Computed values

formula  symmetry  case  method  result  measured
BaNiSi  -  (001) film, slab thickness of about 8 Å, surface indexed in the ordered cell  PBEsol  lattice constant a 7.513 Å; lattice constant b 9.972 Å; mean distance to the nearest neighbour 2.531 Å; height between the outermost atoms 6.273 Å  -
trigonal Mo3SnS4Se4  P3m1, trigonal  As(S) (site 2 of 4), on 1 of 12 sublattice sites  r²SCAN+rVV10  lattice constant a 3.352 Å; lattice constant c 25.17 Å; mean distance from the doped site to its 3 nearest neighbours 2.558 Å; change in volume per atom -0.199 %  -
Cs2P2MnSe6  P21/c  As substituting for Se (site 2 of 3), 4.17% As  r²SCAN  lattice constant a 6.463 Å; lattice constant b 13.20 Å; lattice constant c 10.06 Å; mean distance from the doped site to its nearest neighbour 2.199 Å; change in volume per atom -0.210 %  -
monoclinic IrBiO4  P2_1/c, monoclinic  -  r²SCAN  lattice constant a 7.516 Å; lattice constant b 5.477 Å; lattice constant c 7.425 Å; density 10.25 g/cm³; mean distance to the nearest neighbour 2.003 Å; β of the conventional cell 99.47 °  -
hexagonal BaAgBi  P6_3/mmc, hexagonal  Cs(Ba), on 1 of 8 sublattice sites  r²SCAN  lattice constant a 4.959 Å; lattice constant c 9.625 Å; mean distance from the doped site to its 12 nearest neighbours 3.798 Å; change in volume per atom 2.153 %  -
cubic Ca6TaO8  Fm-3m, cubic  -  r²SCAN  lattice constant a 9.483 Å  -
hexagonal NbAu2  P6/mmm, hexagonal  -  r²SCAN  lattice constant a 4.664 Å; lattice constant c 2.739 Å  a = 4.61, c = 2.72 Å (diffraction)
orthorhombic Nb2B3  Cmcm, orthorhombic  Ni(Nb) (12-fold site), 12.5% Ni-doped  r²SCAN  lattice constant a 3.339 Å; lattice constant b 19.32 Å; lattice constant c 3.101 Å; mean distance from the doped site to its 12 nearest neighbours 2.468 Å; change in volume per atom -0.755 %  -
GeCu2O4  C2/c  Nb substituting for Ge, 1 in 4  r²SCAN  lattice constant a 7.952 Å; lattice constant b 7.938 Å; lattice constant c 6.359 Å; mean distance from the doped site to its 4 nearest neighbours 1.862 Å; change in volume per atom 3.277 %  -
trigonal Hf2SSe3  P3m1, trigonal  vanadium incorporated on the Hf sublattice (next to 3 S and 3 Se), on 1 of 8 sublattice sites  r²SCAN+D3(BJ)  lattice constant a 3.681 Å; lattice constant c 12.18 Å; mean distance from the doped site to its 6 nearest neighbours 2.517 Å; change in volume per atom -2.363 %  -
tetragonal Ta3Mo5  I4mm, tetragonal  -  r²SCAN  lattice constant a 4.520 Å; lattice constant c 12.86 Å  -
cubic ZrRuNiIn  F-43m, cubic  Hf(Zr), on 1 of 8 sublattice sites  r²SCAN  lattice constant a 6.377 Å; mean distance from the doped site to its 8 nearest neighbours 2.745 Å; change in volume per atom -0.193 %  -
cubic MoPtNi4  F-43m, cubic  Co(Ni), on 1 of 16 sublattice sites  r²SCAN  lattice constant a 6.570 Å; mean distance from the doped site to its 6 nearest neighbours 2.316 Å; change in volume per atom -0.129 %  -
Mn6IrCo  P-6m2  Pd substituting for Co, 1 in 6  r²SCAN  lattice constant a 5.057 Å; lattice constant c 3.966 Å; mean distance from the doped site to its 12 nearest neighbours 2.574 Å; change in volume per atom 0.935 %  -
tetragonal ZnSnSb2 (zinc tin antimonide)  I-42d, tetragonal  Cu(Sn), on 1 of 8 sublattice sites  r²SCAN  lattice constant a 6.278 Å; lattice constant c 12.47 Å; mean distance from the doped site to its 4 nearest neighbours 2.546 Å; change in volume per atom -2.667 %  -
rhombohedral Sc4PdZnAl2  R-3m, rhombohedral  -  r²SCAN  lattice constant a 4.749 Å; lattice constant c 23.23 Å  -
NaPt3O4  Pm-3n  P substituting for O, 1 in 16  r²SCAN  lattice constant a 5.769 Å; mean distance from the doped site to its 3 nearest neighbours 2.112 Å; change in volume per atom 3.702 %  -
PdTe (palladium monotelluride)  -  (11-20) film, roughly 10 angstroms thick  PBEsol  lattice constant a 5.612 Å; lattice constant b 7.202 Å; mean distance to the nearest neighbour 2.686 Å; height between the outermost atoms 8.258 Å  -
triclinic RbCl3  P-1, triclinic  Se(Cl) (site 2 of 3), on 1 of 18 sublattice sites  HSE06  lattice constant a 6.267 Å; lattice constant b 7.250 Å; lattice constant c 8.764 Å; mean distance from the doped site to its 2 nearest neighbours 2.385 Å; change in volume per atom 2.264 %  -
triclinic Sb2STe2  P-1, triclinic  -  r²SCAN+D3(BJ)  lattice constant a 4.154 Å; lattice constant b 7.131 Å; lattice constant c 10.30 Å  -
tetragonal Sr8Sb5Te  I-4, tetragonal  Bi(Sb) (site 1 of 2), on 1 of 10 sublattice sites  r²SCAN  lattice constant a 10.02 Å; lattice constant c 10.02 Å; mean distance from the doped site to its 8 nearest neighbours 3.493 Å; change in volume per atom 0.452 %  -
cubic Rb2TcCl6 (rubidium hexachlorotechnetate(IV))  Fm-3m, cubic  -  r²SCAN  lattice constant a 9.908 Å  -
InPS2Se2  P1  Sn substituting for In, 1 in 6  r²SCAN  lattice constant a 5.827 Å; lattice constant b 6.120 Å; lattice constant c 6.198 Å; mean distance from the doped site to its 4 nearest neighbours 2.678 Å; change in volume per atom 0.843 %  -
wurtzite-stannite copper zinc silicon selenide  -  As(Zn), on 1 of 4 sublattice sites  HSE06  lattice constant a 7.987 Å; lattice constant b 6.739 Å; lattice constant c 6.516 Å; mean distance from the doped site to its 4 nearest neighbours 2.700 Å; change in volume per atom 1.812 %  -